We ran PET-OMAD-S+D3(BJ) (machine-learned potential) on AsPO₂F₆ [P1̄, no. 2] (at a pressure of 8 GPa) and found that its lowest optical phonon at the zone centre (negative if imaginary) is 66.23 cm⁻¹.
When NaBaAs [F-43m] (on the lattice of NaBaSb) is calculated with hybrid DFT (HSE06), the calculated smallest direct gap is 1.557 eV.
We ran DFT-PBEsol on RbNaMg₂P₂ [P4mm, no. 99] and found that its formation energy is -0.60 eV per atom.
We ran hybrid DFT (HSE06) on PdTeSe [Pmn21] and found that its density of states within about 0.2 eV of the Fermi level is 0.424 states/eV per atom.
We ran DFT-PBEsol on Sn2GeSTe2 [P3m1] (remark: doubtful: two programs disagree under PBEsol) and found that its mean lattice thermal conductivity at 300 K is 0.864 W/(m K), its lattice thermal conductivity across the c axis at 300 K is 0.864 W/(m K), its lattice thermal conductivity along the c axis at 300 K is 0.863 W/(m K) and its mean lattice thermal conductivity at 300 K with a single isotope of each element is 0.865 W/(m K).
We ran DFT (r2SCAN) on CsRbNa2Ti2O6 [Amm2] and found that its static dielectric constant is 10.4.
We ran optB88-vdW on Ba₂PtAu [Amm2, no. 38] (at a pressure of 3 GPa) and found that its density of states within about 0.2 eV of the Fermi level is 0.512 states/eV per atom and its mean Fermi velocity is 5.552 10⁵ m/s.
We ran DFT (r2SCAN) on NbNiPt [C2/c, no. 15] and found that its density of states within about 0.2 eV of the Fermi level is 0.680 states/eV per atom.
When Pb₂MgS₂Se [P3̄m1, no. 164] is calculated with DSH+SOC, the calculated band gap is 0.53 eV.
We ran MACE-MPA-0+D3(BJ) (machine-learned potential) on Sr₂Sc₂O₂S₃ [C2/m, no. 12] and found that its bulk modulus is 65 GPa.
We ran hybrid DFT (HSE06) on Ti4TaCo3 [P4/mmm] (+1.6% uniaxial strain along [110]) and found that its calculated band gap is 0.00 eV.
When ScAlN₂ [P2/m, no. 10] is calculated with GW (G0W0@HSE06), the calculated band gap is 2.32 eV.
We ran DFT-PBEsol on BaSrCa₂As₂O [I4mm, no. 107] and found that its mean electron effective mass is 0.19 electron masses.
We ran hybrid DFT (HSE06) on K₂Ba₂GaBO₆ [Cm, no. 8] and found that its formation energy is -2.21 eV per atom.
When K2MgZnF6 [Fm-3m] is calculated with PET-MAD-S 1.6 (machine-learned potential), the formation energy is -3.23 eV per atom.
We ran DFT (LDA) on Ga₂In₂AlN₅ [R3̄m, no. 166] and found that its hole mass (harmonic mean over directions) is 0.660 m_e.
We ran DFT (r2SCAN) on InAl₂GaAs₂Sb₂ [Pm, no. 6] and found that its mean electron effective mass is 0.09 electron masses.
We ran vdW-DF on H [Pa-3] (remark: without LO-TO splitting) and found that its highest zone-center phonon frequency is 4294 cm⁻¹. Measurements on H2 (P63/mmc) find a highest zone-centre phonon of 4150 cm⁻¹ (coherent Raman spectroscopy of the Q1(0) vibron).
We ran optB86b-vdW on TiRh2Sn [Fmmm] and found that its volume is 15.5 Å³ per atom.
When MgHfPd₂ [Fm3̄m, no. 225] is calculated with hybrid DFT (HSE06), the lowest optical phonon at the zone centre (negative if imaginary) is 96.44 cm⁻¹.
When IrRhZnSn [F4̄3m, no. 216] is calculated with DFT (r2SCAN), the formation energy is -0.35 eV per atom.
When Ag₂ScBO₄ [I4̄, no. 82] (sheared by +3.6% between the [100] and [001] axes) is calculated with DFT (r2SCAN), the mean distance to the nearest neighbour is 1.764 Å, the shortest distance from B to its first shell of neighbours is 1.483 Å and the longest distance from B to its first shell of neighbours is 1.485 Å.
We ran r2SCAN+D3(BJ) on MoVS₂Se₂ [P3m1, no. 156] (at a pressure of 2 GPa) and found that its net magnetic moment is 0.16 μB per atom.
When SrIrZn₂ [R3m, no. 160] ((0001) biaxial strain, ε = -1.5%) is calculated with HSE12s, the calculated band gap is 0.00 eV.
When WC-type MoN [P-6m2] is calculated with DFT (r2SCAN), the volume is 10.1 Å³ per atom. Measurements on MoN (P63mc) find a volume of 10.01 Å³/atom (diffraction).
We ran DFT (LDA) on CsLaPbF₆ [P3, no. 143] (remark: doubtful: it includes the strain energy of another functional's geometry) and found that its formation energy is -3.43 eV per atom.
When Fr₂TlGaCl₆ [Fm3̄m, no. 225] is calculated with PBEsol+SOC, the lowest optical phonon at the zone centre (negative if imaginary) is 27.79 cm⁻¹.
When MoP [Cmcm, no. 63] is calculated with rev-vdW-DF2, the density of states within about 0.2 eV of the Fermi level is 0.617 states/eV per atom and the mean Fermi velocity is 5.032 10⁵ m/s.
When Al₂Ga₄PAs₅ [Pmm2, no. 25] is calculated with AM05, the mean electron effective mass is 0.07 electron masses.
When PbTa₂O₆ [P4/mmm, no. 123] (+2.25% axial strain along [001] at fixed cross-section) is calculated with r2SCAN+rVV10, the calculated band gap is 2.43 eV.
We ran RPA@r2SCAN on B2 AuMg (remark: doubtful: it includes the strain energy of another functional's geometry) and found that its formation energy is -0.57 eV per atom.
We ran r2SCAN+SOC on Ba₂CuNiGe₆ [Amm2, no. 38] (at a pressure of 4 GPa) and found that its density of states within about 0.2 eV of the Fermi level is 0.311 states/eV per atom.